DFT results

When skippenite (Bi2Se2Te) (R-3m) (+1.2% uniaxial strain along [0001]) is calculated with HSE06+D3, the calculated minimum direct energy gap is 1.440 eV, the median of the optical transition energies is 3.027 eV, the E_strained − E_unstrained is 0.340 meV atom⁻¹ and the tension-positive uniaxial stress is 0.265 GPa. Experimentally, unstrained Bi2Se2Te (alloy, R-3m) has a band gap of 0.25 eV (ARPES at 10-80 K).
When Sm2CrMoO8 (I-4m2) is calculated with DFT-PBEsol, the cell volume per atom is 14.7 Å^3/atom.
When wurtzite MgSe (P63mc) is calculated with GW (G₀W₀@PBE), the calculated minimum direct energy gap is 4.142 eV. In the lab, MgSe (zincblende, F-43m) shows a band gap of 4.0 eV.
When high quartz (SiO2) is calculated with CHGNet 0.3.0 (machine-learned potential), the total-energy difference E − E_P41212 is 14.11 meV atom⁻¹.
We ran DFT-r2SCAN on Pd3Ag2 (P4/mmm) (+2% biaxial strain in the (001) plane) and found that its cell volume per atom is 15.9 Å^3/atom.
We ran PET-OMat-S (machine-learned potential) on the Sn-Co-Pd-Ni compound Sn4Co2PdNi (No. 38) (remark: without LO-TO splitting) and found that its top zone-centre optical mode is 219 cm-1.
We ran DFT-HSE06 on the zirconium titanium nitride ZrTiN2 (No. 10) and found that its DOS near EF (about ±0.4 eV) is 0.359 states/eV per atom.
When BaPbTiNbO6 (No. 139) (at 4.5 GPa) is calculated with DFT-PBEsol, the cell volume per atom is 12.6 Å^3/atom.
When the Hf-Ni-Ga-Bi compound Hf2Ni2GaBi (No. 115) is calculated with DFT-HSE06, the cell volume per atom is 18.1 Å^3/atom.
We ran rev-vdW-DF2 on CIP (Pmmn) and found that its average electron effective mass is 0.67 m₀.
We ran DFT-r2SCAN on the Cu-Ir-Al compound CuIrAl10 (No. 47) (+2.25% shear strain between [010] and [001]) and found that its calculated Eg is 0.00 eV.
When Ta4CO2N (No. 123) is calculated with MACE-MPA-0 (machine-learned potential) (remark: doubtful: it relaxed to a cell whose proportions differ from the given one's by over 8%), the lowest optical phonon frequency at Γ (imaginary shown as negative) is 28.32 cm-1.